DFT results

| crystal | space group | case | method | remark | result | expt. |
|---|---|---|---|---|---|---|
| calcium potassium iodide CaK₂I₄ | C2/m | - | WC | - | theoretical Eg 3.41 eV | - |
| bcc SF₆ | - | external pressure of 2 GPa | PET-OMAD-S+D3(BJ) (machine-learned potential) | - | V/N 12.6 Å^3/atom | SF6 (C2/m) at ambient pressure: volume 12.64 Å³/atom (diffraction) |
| Li3NbO4 | I-43m | - | DD-RSH-CAM | - | theoretical direct band gap 7.298 eV | - |
| Ni4In3Sn2Sb | P3m1 | - | PBEsol | - | E_f -0.20 eV per atom | - |
| Ga₄BAs₄Sb | R3m | - | vdW-DF2 | - | electronic DOS in a window of about ±0.2 eV centered on the Fermi energy 0.057 states/eV per atom | - |
| Pt-Co-Al compound Pt₄CoAl₅ | P4/mmm | - | PBEsol+SOC | - | net magnetic moment μ 0.07 Bohr magnetons per atom | - |
| chromium titanium zirconium nitride CrTi₅ZrN₇ | R3m | - | LDA | - | theoretical Eg 0.00 eV | - |
| SnSiGeO₆ | P1 | biaxial ε∥ = +2.4%, (010) plane | r2SCAN | doubtful | hole conductivity effective mass (directional harmonic mean) 4.721 m₀ | - |
| trirutile-type MgTa₂O₆ | - | uniaxial [110] strain of +3% | PBEsol | - | hole conductivity effective mass (directional harmonic mean) 2.235 m₀; total energy per atom referenced to zero strain 10.74 meV atom⁻¹; uniaxial tensile stress (negative in compression) 9.846 GPa | - |
| Ca₆Si₂NF | Fm3̄m | - | LAK | - | hole conductivity effective mass (directional harmonic mean) 0.135 m₀ | - |
| B₇P₂AsSb₄ | R3m | - | HSE06 | - | theoretical Eg 0.98 eV | - |
| Hg₈S₃O₂SeTe₂ | Pmm2 | - | PBEsol | - | E_f -0.12 eV per atom | - |
| francium hafnium hydride Fr₂HfH₆ | P3̄m1 | - | PET-MAD-S 1.6 (machine-learned potential) | - | V/N 21.7 Å^3/atom | - |
| Ga₅P₂AsSb₂ | I4̄m2 | - | revTPSS | - | E_f -0.20 eV per atom | - |
| iron platinum boride FePtB₂ | Amm2 | - | AM05 | - | electronic DOS in a window of about ±0.2 eV centered on the Fermi energy 0.476 states/eV per atom; average Fermi velocity 3.072 10⁵ m/s; DOS spin polarization near EF -21.79 %; maximum local spin moment 1.133 Bohr magnetons | - |
| Cu-Pt-Ni compound Cu₄PtNi | Pm | - | MACE-MPA-0 (machine-learned potential) | - | V/N 12.5 Å^3/atom | - |
| lithium gallium sulfide LiGaS₂ | I4̄2d | - | HSE06 | - | theoretical Eg 4.28 eV | LiGaS2 (Pna21): band gap 3.93 eV (300 K, optical absorption) |
| strontium nitride SrN₆ | P2₁/m | with the lattice vectors of BaN₆ | SOGGA11-X | - | theoretical direct band gap 6.976 eV | - |
| MoV2Te4 | C2/m | - | r2SCAN | doubtful | net magnetic moment μ 0.35 Bohr magnetons per atom | - |
| C7H5NO5 | P-1 | - | r2SCANh | - | theoretical direct band gap 3.484 eV | - |
| K₂Ga₂IBr₅ | P1 | - | BLYP | doubtful: it includes the strain energy of another functional's geometry | E_f -1.12 eV per atom | - |
| In-Sn compound In₈Sn₃ | C2/m | - | r2SCAN | doubtful: the k-mesh, or the interpolation on it, may be too coarse | electronic DOS in a window of about ±0.4 eV centered on the Fermi energy 0.413 states/eV per atom | - |
| barium strontium lead fluoride BaSrPbF₆ | Imm2 | uniaxial [100] strain of +2%, laterally clamped | PBEsol | - | theoretical Eg 4.80 eV | - |
| lanthanum tantalum oxide La₄Ta₂O₁₁ | P1̄ | - | r2SCAN | doubtful | hole conductivity effective mass (directional harmonic mean) 2.659 m₀ | - |
| CsScMnI6 | P312 | +3% biaxial strain in the (0001) plane, other dimensions held | HSE06 | - | theoretical Eg 3.20 eV | - |
| Pd-Zn compound Pd₈Zn₃ | C2/m | - | SevenNet-0 (machine-learned potential) | - | E_f -0.36 eV per atom | - |
| iridium oxide IrO₂ | R3̄m | - | rev-vdW-DF2 | - | electronic DOS in a window of about ±0.2 eV centered on the Fermi energy 0.891 states/eV per atom; average Fermi velocity 2.325 10⁵ m/s | - |
| Pd-Zn compound PdZn | Pmmn | - | r2SCAN | - | electronic DOS in a window of about ±0.2 eV centered on the Fermi energy 0.298 states/eV per atom; average Fermi velocity 8.765 10⁵ m/s; G_Hill 32.23 GPa; isotropic Young's modulus in the Voigt–Reuss–Hill (VRH) scheme 89.79 GPa; Hill-averaged Poisson ratio 0.393; isotropic aggregate VP 4.283 km s⁻¹ | - |
| barium cadmium arsenide Ba₂CdAs₂ | Ibam | with the lattice vectors of Ba₂MgAs₂ | GLLB-SC | - | hole conductivity effective mass (directional harmonic mean) 0.555 m₀ | - |
| scandium platinum germanide ScPt₂Ge | Cmcm | - | LDA | - | electronic DOS in a window of about ±0.2 eV centered on the Fermi energy 0.289 states/eV per atom | - |
| cesium potassium selenide CsKSe | P4/nmm | with the lattice vectors of CsTlSe | AM05 | - | median energy of optical excitations 5.148 eV | - |
| Cs₂GeI₄ | I4/mmm | - | PET-OMAD-S (machine-learned potential) | without LO-TO splitting | ω_max(Γ) 89 1/cm | - |